DFT results

* Pd2SeTe, sheet, on the lattice of Mn2SeTe: GGA-PBE DOS within ~0.2 eV of E$_F$ 0.880 states/eV per atom
* PbCdTe$_2$ (space group R$\bar{3}$m): GGA-PBE mean atomic volume 32.2 Å3/atom
* Ga2YBN4 (space group Cm, no. 8): GGA-PBEsol density 5.405 g/cm3, mean distance to the closest neighbouring atom 1.794 Å, cell parameter a 11.63 Å, lattice parameter b 3.144 Å, cell length c 5.479 Å, conventional unit cell angle β 115.2 °
* gamma-lithium phosphate, -3% biaxial strain in the (001) plane: PBEsol+D3 calculated smallest direct gap 6.021 eV [observed: unstrained Li3PO4 (Pnma): optical gap = 8.37 eV (single crystal, 78 K, optical absorption edge at K = 100 cm-1)]
* La$_{12}$Co$_6$Pb (space group Im$\bar{3}$): GGA-PBE cell parameter a 10.20 Å
* ordered Hf$_{0.25}$Ti$_{0.75}$O$_2$ (space group P$\bar{4}$2m), on the lattice of HfZr3O8: GGA-PBEsol (remark: without LO-TO splitting) top zone-centre optical mode 699 cm⁻¹
* BiSbTe3, sheet, +1% biaxial strain in its plane: GGA-PBEsol E$_{vac}$ − E$_{CBM}$ 4.53 eV
* BaSnP2O8 (space group C2/m), +0.8% uniaxial strain along [001]: HSE06@PBE calculated smallest direct gap 5.964 eV [observed: unstrained BaSnP2O8 (C2/m): optical gap = 3.65 eV (UV absorption edge, UV-Vis absorption)]
* Ga2AsSb (space group R3m), +3% uniaxial strain along [0001]: r²SCAN strain averaged over the two transverse directions -0.506 %
* In$_3$V$_3$N$_8$ (space group Pm), +3.6% biaxial strain in the (001) plane, other dimensions held: GGA-PBE (remark: doubtful) average electron effective mass 1.89 m₀
* AlW2Mo3 (space group Pm): EAM (force field) mean atomic volume 16.2 Å3/atom
* ordered In$_{0.25}$Ga$_{0.25}$Al$_{0.5}$N (space group P3m1): BLYP average electron effective mass 0.22 m₀